Relaxed structures from a DFT study of SiGe (F-43m) with V on 1.56% of the Si sites (3.7×10²⁰ cm⁻³); ordered alloy, periodic array of neutral dopants, at the undoped r2SCAN lattice

They can include metastable forms, forms that only their symmetry keeps from distorting, and reference structures, such as a clean host or a free molecule. Many lattices were held, and may come from another functional.

A doped cell (64 Ge, 63 Si and 1 V atoms, net moment 2.5 μB), relaxed in r2SCAN on the undoped crystal's lattice:
128
Lattice="0 11.0936 11.0936 11.0936 0 11.0936 11.0936 11.0936 0" pbc="T T T"
Ge -0.001 0.001 0.001
Ge 2.772 2.772 -0.001
Ge 8.322 8.322 -0.001
Si 1.385 1.39 1.39
Si 4.159 4.16 1.385
Si 6.933 6.935 1.385
Si 9.704 9.709 1.39
Ge 2.772 -0.001 2.772
Ge 5.546 2.773 2.773
Ge 2.772 5.546 2.774
Ge 8.321 5.547 2.773
Ge 5.548 8.322 2.774
Ge 11.095 8.322 2.772
Si 4.159 1.385 4.16
Si 1.382 4.16 4.16
Si 6.933 4.16 4.16
Si 4.159 6.935 4.16
Si 9.708 6.935 4.16
Si 6.934 9.712 4.16
Si 12.48 9.707 4.161
Si 9.714 12.474 4.174
Ge 2.772 2.774 5.546
Ge 8.321 2.773 5.547
Ge 5.546 5.547 5.547
Ge 2.772 8.322 5.548
Ge 8.319 8.322 5.546
Ge 13.859 8.328 5.541
Ge 11.101 11.086 5.541
Ge 8.353 13.834 5.579
Si 6.933 1.385 6.935
Si 4.159 4.16 6.935
Si 9.708 4.16 6.935
Si 1.385 6.931 6.931
Si 6.934 6.935 6.935
Si 12.483 6.933 6.933
Si 4.163 9.709 6.931
Si 9.707 9.71 6.933
Si 15.254 9.704 6.933
Si 6.947 12.474 6.94
Si 12.478 12.48 6.933
Si 9.714 15.24 6.94
Ge 8.322 -0.001 8.322
Ge 5.548 2.774 8.322
Ge 11.095 2.772 8.322
Ge 2.772 5.548 8.322
Ge 8.319 5.546 8.322
Ge 13.859 5.541 8.328
Ge -0.001 8.32 8.32
Ge 5.545 8.322 8.322
Ge 11.093 8.319 8.319
Ge 16.646 8.328 8.328
Ge 2.774 11.094 8.32
Ge 8.315 11.086 8.328
Ge 13.868 11.095 8.319
Ge 11.101 13.873 8.328
Si 9.704 1.39 9.709
Si 6.934 4.16 9.712
Si 12.48 4.161 9.707
Si 4.163 6.931 9.709
Si 9.707 6.933 9.71
Si 15.254 6.933 9.704
Si 1.387 9.707 9.707
Si 6.935 9.707 9.707
Si 12.48 9.707 9.707
Si 18.026 9.707 9.707
Si 4.163 12.483 9.705
Si 9.707 12.48 9.704
Si 15.254 12.48 9.71
Si 6.934 15.254 9.702
Si 12.48 15.253 9.707
Si 9.704 18.024 9.705
Ge 11.101 5.541 11.086
Ge 2.774 8.32 11.094
Ge 8.315 8.328 11.086
Ge 13.868 8.319 11.095
Ge 5.545 11.092 11.092
Ge 11.093 11.095 11.095
Ge 16.646 11.086 11.086
Ge 8.319 13.868 11.092
Ge 13.859 13.873 11.086
Ge 19.413 13.867 11.1
Ge 5.548 16.639 11.092
Ge 11.095 16.642 11.092
Ge 16.641 16.64 11.1
Si 9.714 4.174 12.474
Si 6.947 6.94 12.474
Si 12.478 6.933 12.48
Si 4.163 9.705 12.483
Si 9.707 9.704 12.48
Si 15.254 9.71 12.48
Si 6.934 12.479 12.479
Si 12.483 12.48 12.48
Si 18.014 12.474 12.474
Si 15.247 15.24 12.474
Si 9.708 15.253 12.479
Si 12.482 18.024 12.483
Ge 8.353 5.579 13.834
Ge 16.608 13.834 13.834
Ge 11.101 8.328 13.873
Ge 8.319 11.092 13.868
Ge 13.859 11.086 13.873
Ge 19.413 11.1 13.867
Ge 11.095 13.868 13.868
Ge 22.181 13.867 13.867
Ge 13.874 16.64 13.867
Ge 16.641 19.407 13.867
Si 9.714 6.94 15.24
Si 15.247 12.474 15.24
Si 6.934 9.702 15.254
Si 12.48 9.707 15.253
Si 9.708 12.479 15.253
Si 12.485 15.254 15.254
V 18.027 15.254 15.254
Si 15.247 18.034 15.267
Ge 5.548 11.092 16.639
Ge 11.095 11.092 16.642
Ge 16.641 11.1 16.64
Ge 13.874 13.867 16.64
Ge 11.095 16.639 16.639
Ge 22.181 16.64 16.64
Ge 19.413 19.407 16.64
Ge 16.608 16.673 16.673
Si 9.704 9.705 18.024
Si 12.482 12.483 18.024
Si 15.247 15.267 18.034
Si 18.014 18.034 18.034
Ge 16.641 13.867 19.407
Ge 19.413 16.64 19.407
